Computed values

RbMgTlF4 in I4mm ((001) biaxial strain, ε = +1.2%) was studied in r2SCAN, where its cell volume per atom equals 16.5 A^3/atom.
Within SevenNet-l3i5+D3(BJ) (machine-learned potential), In6NP4As in R3 (-2% biaxial strain in the (0001) plane) is found to have a cell volume per atom of 23.1 A^3/atom.
Within r2SCAN, Cd6MgS7 in R3m is found to have an elastic tensor component C13 of 42.74 GPa, an elastic tensor component C33 of 95.99 GPa, an elastic tensor component C44 of 15.14 GPa, a ν (Hill average) of 0.367, a longitudinal sound velocity v_l (polycrystalline) of 4.370 km s⁻¹ and a transverse elastic wave velocity in the polycrystal of 2.000 km s⁻¹.
Fr2MoAgI6 in Fm-3m was studied in B1WC, where its calculated E_g equals 1.48 eV.
Within MACE-MPA-0 (machine-learned potential), YScSn in P4/nmm is found to have a lowest optical phonon frequency at Γ (imaginary shown as negative) of 68.49 cm^-1.
Within PBEsol, Rh3Al in Pm-3m (same cell size and shape as Rh3Ga) is found to have an intrinsic resistivity at 300 K of 21.1 μΩ·cm.
When LiInS2 (Pna21) is measured, the refractive index is 2.1734 (at 1064 nm, greatest principal value, 293 K). chalcopyrite LiInS2 was studied in PBEsol, where its lowest optical phonon frequency at Γ (imaginary shown as negative) equals 82.63 cm^-1, its ⟨ε_∞⟩ equals 5.133, its long-wavelength index of refraction (isotropic average) equals 2.266 and its birefringence (n_e − n_o) equals 0.069.
Within HISS, La2W4Pb2SiGeC2 in I4mm is found to have a DOS near E_F (about ±0.4 eV) of 0.301 states/eV per atom and a mixing energy relative to La2W4SiGe3C2 and La2W4Pb3SiC2 in the I4mm structure of -38.23 meV per atom.
Within HSE06, 2H-BaNiO3 in P63/mmc is found to have a calculated lowest direct bandgap of 3.355 eV.
TiWV2Ge2 in P4mm was studied in r2SCAN (remark: without LO-TO splitting), where its highest optical phonon frequency at Γ equals 330 cm^-1.
Within PBEsol, Y2Mn2CoNiGe4 in C222 is found to have a compression modulus of 118 GPa.
ZnSiAs2 in I-42d (same cell size and shape as ZnSiP2) was studied in PBEsol (remark: without LO-TO splitting), where its highest optical phonon frequency at Γ equals 458 cm^-1.
SrSnHgO2Cl2 in Cm was studied in r2SCAN, where its calculated lowest direct bandgap equals 2.836 eV.
Within PBEsol, Fe6AlGe in P4/mmm is found to have a magnetic moment of 1.66 μB per atom.
Within PBEsol+SOC, Mn2FeSi in P4/mmm is found to have a magnetic moment of 0.76 μB per atom.
Within PBE0, KLiZnTe2 in I-4m2 is found to have a calculated lowest direct bandgap of 3.077 eV.
Within HSE06+D3(BJ), PdPtSn2S8 in P-1 is found to have a cell volume per atom of 19.6 A^3/atom.
Experiment gives CoPt (P4/mmm) an ordered moment of 1.7 μB (for Co, on a powder). Within HISS, CoPt in Pmma (remark: not the ground state) is found to have a DOS near E_F (about ±0.4 eV) of 0.289 states/eV per atom and a largest local spin magnetic moment μ_spin of 2.551 μB.
BaZrSe3 in Cmmm was studied in r2SCAN, where its theoretical density equals 5.312 g/cm3, its mean NN distance equals 2.782 Å, its unit cell dimension a equals 7.246 Å, its b-axis length equals 15.37 Å, its lattice parameter c equals 5.227 Å and its mean bond length between the Se site and its 2 nearest neighbours equals 2.660 Å.
HfTiPd in P4/nmm was studied in r2SCAN (remark: without LO-TO splitting), where its highest optical phonon frequency at Γ equals 298 cm^-1.
LaTi2InC in P4/mmm was studied in WC (remark: doubtful: it includes the strain energy of another functional's geometry), where its formation energy equals -0.20 eV atom⁻¹.
CaBeSe2 in Cm was studied in HSE12s, where its calculated E_g equals 2.79 eV.
Within HSE06, AgCuAl2 in I4/mmm (same cell size and shape as AgCuZn2) is found to have a calculated E_g of 0.00 eV.
Al4N2AsSb in Pmm2 was studied in r2SCAN, where its unit cell dimension a equals 3.173 Å, its b-axis length equals 7.560 Å, its lattice parameter c equals 5.536 Å, its theoretical density equals 4.159 g/cm3, its mean NN distance equals 2.087 Å and its average distance between Al and its 2 nearest neighbours equals 1.964 Å.